{"formula": "orthorhombic TiZrPb2O6", "sg": "Pmm2, #25", "xc": "RPBE", "remark": "doubtful: it relaxed to a cell whose proportions differ from the given one's by over 8%", "enthalpy of formation [eV per atom]": -2.29}
{"formula": "tetragonal Hf2GeSiTe2", "sg": "P-4m2, #115", "case": "neutral O at an interstitial site, simulation box of 24 atoms", "xc": "r²SCAN", "remark": "doubtful: it relaxed to a cell whose proportions differ from the given one's by over 8%", "average DOS within approximately ±0.4 eV of the Fermi level [states/eV per atom]": 0.206}
{"formula": "(010) wurtzite-derived MgGeN2 surface", "case": "10.0 Å thick", "xc": "PET-OMat-S (machine-learned potential)", "surface energy γ [J m-2]": 1.65}
{"formula": "Ge4Si", "sg": "C2/m", "xc": "PBEsol", "theoretical lowest direct bandgap [eV]": 0.210, "experimental value": "Si0.2Ge0.8 (hexagonal (lonsdaleite, 2H) random alloy, P63/mmc): band gap = 0.57 eV (nanostructure, 4 K, photoluminescence)"}
{"formula": "zincblende ZrC", "sg": "F-43m, #216", "case": "neutral native Zr interstitial, 32-atom host supercell, C-rich regime", "xc": "r²SCAN", "formation energy E_f [eV]": 4.82}
{"formula": "trigonal GaBP2", "sg": "P3m1, #156", "xc": "PBE", "direction-averaged hole mass m_h (harmonic mean) [m_e]": 0.325}
{"formula": "(001) rutile GeO2 surface", "case": "4.3 Å thick", "xc": "PBEsol", "average nearest-neighbor distance ⟨d_NN⟩ [Å]": 1.781, "separation of the film's two opposite outermost atomic planes [Å]": 3.218, "closest atom–atom distance [Å]": 1.761}
{"formula": "cubic Pd3NaO4", "sg": "Pm-3n, #223", "case": "neutral Pd-on-Na antisite defect, simulation box of 32 atoms", "xc": "r²SCAN", "average outward displacement of the defect's nearest neighbors [Å]": -0.090, "largest host-atom relaxation distance [Å]": 0.090}
{"formula": "hexagonal AlB2", "sg": "P6/mmm, #191", "xc": "PBEsol", "average DOS within approximately ±0.2 eV of the Fermi level [states/eV per atom]": 0.124}
{"formula": "lonsdaleite Ge", "xc": "HSE06", "theoretical E_g [eV]": 0.40}
{"formula": "(11-20) rhombohedral Al2NP surface", "sg": "R3m, #160", "case": "6.9 Å thick", "xc": "HSE06", "theoretical E_g [eV]": 2.22}
{"formula": "IrO2", "sg": "P42/mnm", "case": "(001) surface, 8.0 Å film", "xc": "PBE", "average DOS within approximately ±0.2 eV of the Fermi level [states/eV per atom]": 0.883}
{"formula": "rhombohedral Ga4As3Sb", "sg": "R3m, #160", "case": "neutral As vacancy (site 1 of 3), simulation box of 32 atoms", "xc": "PBE", "average outward displacement of the defect's nearest neighbors [Å]": -0.381, "largest host-atom relaxation distance [Å]": 1.370}
{"formula": "cubic BaSnO3", "sg": "Pm-3m", "case": "neutral Ba vacancy, 40-atom cell, from the pure elements", "xc": "MS2", "remark": "doubtful: it includes the strain energy of another functional's geometry", "formation energy E_f [eV]": 9.49}
{"formula": "(001) GdFeO3-type ZrBaS3 surface", "case": "3.5 Å thick", "xc": "PBE", "valence band maximum below the vacuum level [eV]": 4.80}
{"formula": "cubic AlLiH4", "sg": "P-43m, #215", "case": "Co-for-Al substitution, site fraction 1/8", "xc": "PBEsol", "cell spin magnetic moment [μB]": 2, "largest local magnetic moment (spin contribution) [μB]": 1.359}
{"formula": "hexagonal AuLaGe", "sg": "P6_3mc, #186", "xc": "rSCAN", "average DOS within approximately ±0.4 eV of the Fermi level [states/eV per atom]": 0.242}
{"formula": "(001) orthorhombic NbTaSc2O8 surface", "sg": "Immm, #71", "case": "6.8 Å thick", "xc": "PBEsol", "surface energy γ [J m-2]": 0.41}
{"formula": "NiPd", "case": "thin (100)-oriented layer, slab thickness ca. 13 Å, Miller indices {111} in the underlying cubic lattice, Au substitution at the outermost Pd positions", "xc": "PBE", "magnetic moment [μ_B/atom]": 0.45}
{"formula": "PtSSe", "case": "sheet", "xc": "PBE", "remark": "doubtful", "valence band maximum below the vacuum level [eV]": 5.60}
{"formula": "monoclinic BiSbTe3", "sg": "P2_1/m, #11", "case": "nanosheet, 2-layer stack", "xc": "PBE+D4", "conduction band minimum below the vacuum level [eV]": 4.34}
{"formula": "trigonal ZnMnOTe", "sg": "P3m1, #156", "xc": "SevenNet-l3i5 (machine-learned potential)", "remark": "without LO-TO splitting", "highest-frequency Γ mode without LO–TO splitting [1/cm]": 468}
{"formula": "tetragonal AlMn2ScC", "sg": "P4/mmm, #123", "xc": "PBEsol", "average DOS within approximately ±0.4 eV of the Fermi level [states/eV per atom]": 0.745, "spin polarization ratio near the Fermi energy [%]": -12.87, "largest local magnetic moment (spin contribution) [μB]": 1.361}
{"formula": "rhombohedral SnCdSb2", "sg": "R3m, #160", "xc": "PBE", "unit-cell parameter a [Å]": 4.703, "lattice constant c [Å]": 22.76}
{"formula": "(11-20) trigonal AlInSb2 surface", "sg": "P3m1, #156", "case": "6.7 Å thick", "xc": "HSE06@PBE", "theoretical E_g [eV]": 0.98}
{"formula": "monoclinic Al2GaInN4", "sg": "Pm, #6", "xc": "SevenNet-l3i5 (machine-learned potential)", "atomic volume [Å³/atom]": 12.1}
{"formula": "orthorhombic Hf3Zr3N8", "sg": "Imm2, #44", "case": "neutral Hf vacancy (6-fold site), simulation box of 28 atoms", "xc": "PBE", "remark": "doubtful: the moment doesn't fit the electron count, so bands are partly filled on this k-mesh", "cell spin magnetic moment [μB]": 1.87, "largest local magnetic moment (spin contribution) [μB]": 0.288}
{"formula": "HfNi2GaAs", "sg": "I4mm", "xc": "MACE-MPA-0 (machine-learned potential)", "remark": "without LO-TO splitting", "highest-frequency Γ mode without LO–TO splitting [1/cm]": 277}
{"formula": "Fe2SSe", "sg": "P4mm", "case": "sheet, 2 layers", "xc": "rev-vdW-DF2", "remark": "doubtful", "cleavage energy [J m-2]": 0.40}
{"formula": "rhombohedral AlScY2O6", "sg": "R3, #146", "xc": "LDA", "remark": "doubtful: it includes the strain energy of another functional's geometry", "alloy formation enthalpy from the R-3 parent compounds YAlO3 and YScO3 [meV per atom]": 12.54}
{"formula": "(11-20) rhombohedral Sr2NF surface", "sg": "R-3m, #166", "case": "3.8 Å thick", "xc": "PBE+D3(BJ)", "remark": "doubtful: it includes the strain energy of another functional's geometry", "surface energy γ [J m-2]": 0.90}
{"formula": "rhombohedral Ga3InSb4", "sg": "R3m, #160", "xc": "PBE", "unit-cell parameter a [Å]": 4.473, "lattice constant c [Å]": 43.81, "theoretical density [g/cc]": 5.322, "average nearest-neighbor distance ⟨d_NN⟩ [Å]": 2.709, "closest atom–atom distance [Å]": 2.687}